DFT results

compound	space group	system	functional	remark	result	experiment
NaMoIn2F6	No. 225	-	PBEsol	-	maximum local spin moment 2.417 μB	-
MnNiGe	No. 194	spins up-up-down-down	MVS	-	maximum local spin moment 3.481 μB	-
Sr2CoN2O8	No. 12	-	PBEsol	-	maximum local spin moment 0.871 μB	-
BiCrF6	No. 148	-	WC	doubtful: it relaxed to a cell whose proportions differ from the given one's by over 8%	maximum local spin moment 2.728 μB	-
UNCl	No. 129	+3% uniaxial strain along [001]	v2-sregTM	-	maximum local spin moment 1.955 μB	-
Sr2La2NiW2O12	R-3m	at 5 GPa	PBEsol	-	maximum local spin moment 1.511 μB	Sr2La2NiW2O12 (R-3) at ambient pressure: ordered moment = 1.84 μB (for Ni, 1.7 K, neutron powder diffraction)
MnSe	P63/mmc	spins up-down-up-down	mBEEF	doubtful: it relaxed to a cell whose proportions differ from the given one's by over 8%	maximum local spin moment 4.381 μB; E − E(FM start) -151.4 meV per Mn atom	-
C4MnNTe5	No. 15	-	r²SCAN+D3(BJ)	doubtful: differences from other cells or methods may come from unequal k-meshes, smearings or other settings	maximum local spin moment 1.411 μB	-
AuFeFBr3	No. 1	-	HSE06+D3	-	maximum local spin moment 4.013 μB	-
MnAlCl6	C2/m	-	r²SCAN+rVV10	-	maximum local spin moment 3.807 μB	-
CuFeBr2I2	No. 1	+2% biaxial strain in the (001) plane	r2SCAN	-	maximum local spin moment 3.729 μB; elastic strain energy 0.651 meV per atom; average in-plane stress (tensile positive) 0.145 GPa	-
CaCoS2O8	C2/m	-0.5% uniaxial strain along [100]	HSE06	-	maximum local spin moment 2.769 μB; elastic strain energy 0.154 meV per atom; uniaxial stress (+ tensile, − compressive) -0.384 GPa	-
MnGeO4	C2/m	-	HSE06	-	maximum local spin moment 2.829 μB	-
Na2MnF6	No. 162	spins ferromagnetic	PBEsol	-	maximum local spin moment 2.489 μB	-
Mg2Y2MnS6	No. 12	-	TASK	-	maximum local spin moment 4.560 μB	-
Mg3ZnV2O8	No. 166	-	TASK	-	maximum local spin moment 1.111 μB	-